Simulation summary

Q: What does PET-OMAD-S+D3(BJ) (machine-learned potential) give for rhombohedral Bi₄SeTe₂ [R3̄m, No. 166] (remark: without LO-TO splitting)?
A: The highest-frequency Γ mode without LO–TO splitting is 138 cm^-1.

Q: What does DFT-PBE give for hexagonal dinickel germanide (Ni₂Ge) [P6₃/mmc, No. 194] (-1% biaxial strain in the (0001) plane)?
A: The lattice strain perpendicular to the (0001) planes is 0.752 %.

Q: What does DFT-PBEsol give for cubic ordered Cd₀.₅Mg₀.₅Ga₂O₄ [F4̄3m, No. 216]?
A: The E_f is -1.98 eV per atom.

When NdOCl (P4/nmm) is measured, the band gap is 4.57 eV (nanostructure).
Task: estimate the PBEsol0 result for orthorhombic neodymium oxychloride (NdOCl) [Cmme, No. 67].
Answer: theoretical band-gap energy 5.29 eV